PBE+D3(BJ) gives SnBi₂Sb₂Te₇ [P-3m1, No. 164] (P = 0.5 GPa) a lattice constant a of 4.337 Å, a lattice constant c of 23.49 Å, a density of 7.263 g/cm³, a mean distance to the nearest neighbour of 3.067 Å, a shortest distance from Te to its first shell of neighbours of 3.016 Å and a longest distance from Te to its first shell of neighbours of 3.238 Å.
DFT-PBEsol gives LaTiO₂S [P4/mmm, No. 123] (P = 8 GPa) a density of states within about 0.2 eV of the Fermi level of 0.357 states/eV per atom.
DFT-PBE predicts that FeSbS4 [Cmmm] has a density of 4.134 g/cm³, a mean distance to the nearest neighbour of 2.363 Å, a lattice constant a of 8.015 Å, a lattice constant b of 8.341 Å, a lattice constant c of 3.675 Å and a mean distance from the Sb site to its 6 nearest neighbours of 2.594 Å.
DFT-PBE predicts that WP (tungsten phosphide) [P-6m2, No. 187] has a volume of 14.6 Å³/atom. Measurements on WP (Pnma) find a volume of 14.39 Å³/atom (diffraction).
DFT-r2SCAN gives B1 cesium chloride a calculated band gap of 5.50 eV. Measurements on CsCl (Pm-3m) find a band gap of 8.3 eV.
MACE-MPA-0 (machine-learned potential) gives ScAlGa₂O₆ [R3, No. 146] a lowest optical phonon at the zone centre (negative if imaginary) of 161.1 cm⁻¹.
MACE-MPA-0 (machine-learned potential) gives TaW₂Mo [P2/m, No. 10] an energy of formation of -0.08 eV/atom.
DFT-PBEsol gives Cs₂LiBiI₆ [P4/mmm, No. 123] an energy of formation of -1.18 eV/atom.
EAM (force field) gives W₂CuAl₅ [P4/mmm, No. 123] a volume of 16.2 Å³/atom.
EAM (force field) gives B11 TiAg [P4/nmm, No. 129] (uniaxial [100] strain of +1.5%, laterally clamped) an energy relative to the unstrained cell of 1.772 meV/atom and a uniaxial stress, positive in tension of 1.974 GPa.
DFT-r2SCAN predicts that LuTaO₄ (lutetium tantalate) [P-4m2, No. 115] has an energy of formation of -3.45 eV/atom.
DFT-PBE predicts that ordered Sn₀.₂₅Si₀.₂₅Ge₀.₅ [P3m1, No. 156] (uniaxial [1-100] strain of +3%, laterally clamped) has an energy relative to the unstrained cell of 7.363 meV/atom and a uniaxial stress, positive in tension of 3.010 GPa.
DFT-PBEsol predicts that InCuO [Cmme, No. 67] has a lattice constant a of 5.946 Å, a density of 6.322 g/cm³ and a mean distance to the nearest neighbour of 1.992 Å.
DFT-PBE gives Ti₇NiSi₈ [Cm, No. 8] (P = 16 GPa) a longest distance from Si to its first shell of neighbours of 2.707 Å and a change in volume of -9.045 %.
DFT-r2SCAN gives HfTa₃O₈ [C2/m, No. 12] a volume of 12.0 Å³/atom.
HSE06@PBE gives h-boron nitride (uniaxial [11-20] strain of -2.4%, laterally clamped) a calculated smallest direct gap of 4.932 eV. As measured, BN (hexagonal (h-BN), P63/mmc) has a smallest direct gap of 6.4 eV (film, 300 K, photocurrent spectroscopy).
PBE+D3(BJ) gives Te [C2/m] (remark: doubtful: the k-mesh, or the interpolation on it, may be too coarse) a density of states within about 0.2 eV of the Fermi level of 0.296 states/eV per atom and a mean Fermi velocity of 6.326 10⁵ m/s.
revTPSS predicts that Sr₂HfSnO₆ [I4/m, No. 87] has a calculated band gap of 4.33 eV.
DFT-PBEsol predicts that Li3RuNi3O8 [R-3m] has a net moment of 0.23 μB/atom.
PET-OMat-S (machine-learned potential) gives Fe₃Co₂Ni [P4/mmm, No. 123] (remark: without LO-TO splitting) a top optical phonon of 247 cm-1.
PET-OMat-S (machine-learned potential) predicts that TiNb₃CN₃ [P4/mmm, No. 123] has an energy of formation of -1.00 eV/atom.
MACE-MPA-0 (machine-learned potential) predicts that Pb₂RuSnO₆ [C2/m, No. 12] has a lowest optical phonon at the zone centre (negative if imaginary) of 50.38 cm⁻¹.
DFT-r2SCAN gives MgZn₂O₃ [Cm, No. 8] a volume of 11.8 Å³/atom.
HSE06@PBE gives Pb2HfZrO6 [P4/mmm] a calculated band gap of 3.51 eV.